crystal, space group, theory, volume per atom [A^3/atom], measured
intermetallic Ti6HgIn, "Pm-3, #200", r2SCAN meta-GGA, 17.6, -
SnWO4, C2/c, r2SCAN+rVV10, 14.3, SnWO4 (Pnna): volume = 13.65 Å³/atom (diffraction)
ZrBeSi (zirconium beryllium silicide), "I41md, #109", r2SCAN meta-GGA, 14.6, -
ThGeSe, Imm2, r2SCAN+rVV10, 24.0, -
PbInTe2 (lead indium telluride), "R-3m, #166", DFT (PBE), 33.2, -
intermetallic LiPdCuAu, "P4/nmm, #129", r2SCAN meta-GGA, 13.9, -
intermetallic CeRuGa2, "Cmcm, #63", r2SCAN meta-GGA, 18.5, -
MoSi2-type Zr2Pd, I4/mmm, r2SCAN meta-GGA, 20.0, volume = 19.87 Å³/atom (diffraction)
PaSbO4, Cm, r2SCAN meta-GGA, 13.8, -
LaMg2Si2 (lanthanum magnesium silicide), "P4/mmm, #123", r2SCAN meta-GGA, 21.7, -
AlNaS4Si, "I-4, #82", r2SCAN meta-GGA, 22.6, -
BaLaAu2Sb2 (barium lanthanum gold antimonide), "P-3m1, #164", DFT (PBEsol), 28.1, -